Computed values

Ag2Cu7NiPt2 [Pmmm], under 8 GPa pressure
functional: PBEsol
cell length a: 3.561 angstrom
length of lattice vector b: 3.746 angstrom
unit-cell edge length c: 11.06 angstrom
crystallographic density D_x: 12.49 g/cc
average nearest-neighbor distance: 2.526 angstrom
distance from silver to the closest atom in its first coordination shell: 2.539 angstrom

rocksalt vanadium monoxide [Fm-3m]
functional: PBEsol
cell length a: 4.191 angstrom
crystallographic density D_x: 6.042 g/cc
average nearest-neighbor distance: 2.095 angstrom
distance from vanadium to the closest atom in its first coordination shell: 2.095 angstrom
largest V–ligand distance in the first coordination shell: 2.095 angstrom
experimental value: a = 4.08 Å (NaCl type, 298 K), density = 5.758 g/cm³ (rock-salt, 287 K)

ordered W0.5Mo0.5N [P-3m1]
functional: PBE
cell length a: 2.856 angstrom
unit-cell edge length c: 5.754 angstrom
crystallographic density D_x: 12.57 g/cc
average nearest-neighbor distance: 2.186 angstrom

HfO4V [P4/mmm], under 3 GPa pressure
functional: PBEsol
cell length a: 3.440 angstrom
unit-cell edge length c: 4.837 angstrom
crystallographic density D_x: 8.511 g/cc
average nearest-neighbor distance: 2.082 angstrom
distance from oxygen to the closest atom in its first coordination shell: 2.071 angstrom
largest O–ligand distance in the first coordination shell: 2.529 angstrom

S2Se2VW [P3m1], -1.2% biaxial strain parallel to (0001)
functional: rev-vdW-DF2
cell length a: 3.199 angstrom
unit-cell edge length c: 12.53 angstrom
crystallographic density D_x: 6.833 g/cc
average nearest-neighbor distance: 2.420 angstrom
distance from tungsten to the closest atom in its first coordination shell: 2.414 angstrom
largest W–ligand distance in the first coordination shell: 2.535 angstrom

BiSbO4 [P-4m2]
functional: PBE
cell length a: 3.681 angstrom
unit-cell edge length c: 5.888 angstrom
crystallographic density D_x: 8.216 g/cc
average nearest-neighbor distance: 2.172 angstrom
distance from antimony to the closest atom in its first coordination shell: 2.068 angstrom
largest Sb–ligand distance in the first coordination shell: 2.068 angstrom

germanium carbide (GeC) [P6_3/mmc], under 2 GPa pressure
functional: r²SCAN+D3(BJ)
cell length a: 3.202 angstrom
unit-cell edge length c: 6.870 angstrom
crystallographic density D_x: 4.608 g/cc
average nearest-neighbor distance: 1.849 angstrom
distance from germanium to the closest atom in its first coordination shell: 1.849 angstrom
largest Ge–ligand distance in the first coordination shell: 1.849 angstrom

HoNi4B [P6/mmm]
functional: PBE
cell length a: 4.950 angstrom
unit-cell edge length c: 6.939 angstrom
experimental value: a = 4.967, c = 6.937 Å (295 K, powder XRD)

ordered In0.25Ga0.375Al0.375N [Pm]
functional: PBEsol
cell length a: 7.697 angstrom
length of lattice vector b: 3.230 angstrom
unit-cell edge length c: 7.722 angstrom
crystallographic density D_x: 5.474 g/cc
average nearest-neighbor distance: 1.936 angstrom
interaxial angle β in the conventional cell: 93.34 °

Al5BN3P3 [Cm], at 3 GPa
functional: r²SCAN
cell length a: 12.37 angstrom
length of lattice vector b: 3.364 angstrom
unit-cell edge length c: 8.181 angstrom
crystallographic density D_x: 2.854 g/cc
average nearest-neighbor distance: 1.938 angstrom

LaNbO6Pb2 [C2/m]
functional: PBE
cell length a: 10.14 angstrom
length of lattice vector b: 5.974 angstrom
unit-cell edge length c: 6.278 angstrom
crystallographic density D_x: 7.769 g/cc
average nearest-neighbor distance: 2.145 angstrom
interaxial angle β in the conventional cell: 123.4 °

sodium hexafluoroantimonate(V) (NaSbF6) [Fm-3m]
functional: PBEsol
cell length a: 8.416 angstrom
crystallographic density D_x: 2.883 g/cc
average nearest-neighbor distance: 1.956 angstrom
experimental value: a = 8.203 Å